Simulation summary

Formula; Space group; Case; Theory; Remark; Result; experiment
aluminum copper indium oxide AlCu₂InO₄; P3̄m1; under biaxial strain of -1.6% in the (0001) plane; PBE+D3(BJ); -; "total energy per atom referenced to zero strain 4.388 meV per atom; mean in-plane normal stress in the tension-positive convention -3.804 GPa"; -
AlB₃N₂Sb₂; Cm; -; TPSS; -; computed energy gap 0.00 eV; -
w-BN; P63mc; -2% biaxial strain in the (10-10) plane; non-SCC DFTB (tight binding); -; lowest zone-center optical phonon frequency (negative if imaginary) 474.0 cm-1; -
Ba₃B₆Ge₂O₁₆; P1̄; under biaxial strain of +2% in the (001) plane; DFT (PBEsol); -; "cell parameter a 5.198 Å; b-axis length 7.798 Å; cell parameter along the c axis 8.580 Å; crystal density 4.423 g cm⁻³; mean nearest-neighbor separation 1.607 Å; d_min(O–first shell) 1.347 Å"; -
Gd2PtAl12; P4/nbm; -; PBE+U; -; mean atomic volume 19.5 Å^3/atom; -
In3GaSe3S; P3m1; +1% biaxial strain in the (0001) plane; PBE+D3(BJ); -; "cell parameter a 3.968 Å; cell parameter along the c axis 16.32 Å; crystal density 5.097 g cm⁻³; mean nearest-neighbor separation 2.595 Å; d_min(In–first shell) 2.558 Å; distance from indium to the furthest atom in its first coordination sphere 2.800 Å"; -
Al₃B₄N₇; Cm; P = 8 GPa; DFT-LDA; -; hole eff. mass (directional harmonic avg.) 1.069 m_0; -
1T-PtTe₂; -; -; DFT-LDA; doubtful; mean Fermi speed 5.252 10⁵ m/s; -
V5MnO9F3; Amm2; -; PBE+U; -; "cell parameter a 9.188 Å; b-axis length 6.327 Å; cell parameter along the c axis 7.049 Å"; -
scandium indium nitride Sc₅InN₆; C2/m; under biaxial strain of +1% in the (001) plane; DFT (PBEsol); -; "distance from scandium to the furthest atom in its first coordination sphere 2.288 Å; strain perpendicular to the (001) plane -0.617 %"; -
cobalt nickel boride CoNi₂B₃; Amm2; -; PET-OMat-S (machine-learned potential); -; "Hill shear modulus 115.1 GPa; modulus of elasticity (Hill average) 302.4 GPa; Hill-averaged Poisson ratio 0.314; polycrystalline longitudinal sound velocity 7.637 km/s; transverse elastic wave velocity in the polycrystal 3.980 km/s; Debye temperature ΘD from the average sound velocity 664.4 K"; -
Sr2HfSnO6; P4/mmm; at 10 GPa; PBE0@PBE; -; computed minimum direct band gap 6.185 eV; -
CdMg₂SeTe₂; P3m1; -; DFT (PBE); -; E_form -0.84 eV per atom; -
intermetallic MnZn; Pm3̄m; under biaxial strain of -1% in the (110) plane; r2SCAN meta-GGA; doubtful; mean atomic volume 14.2 Å^3/atom; unstrained MnZn (Pm-3m): volume = 14.47 Å³/atom (diffraction)
W₂SeTe₃; -; ultrathin sheet, +0.75% in-plane uniaxial strain perpendicular to the shortest lattice vector; DFT (PBE); -; in-plane strain perpendicular to the loading direction -0.124 %; -
indium hafnium tungsten oxide In₂HfWO₇; Cm; -; DFT-LDA; -; DOS within ~0.4 eV of EF 0.348 states/eV per atom; -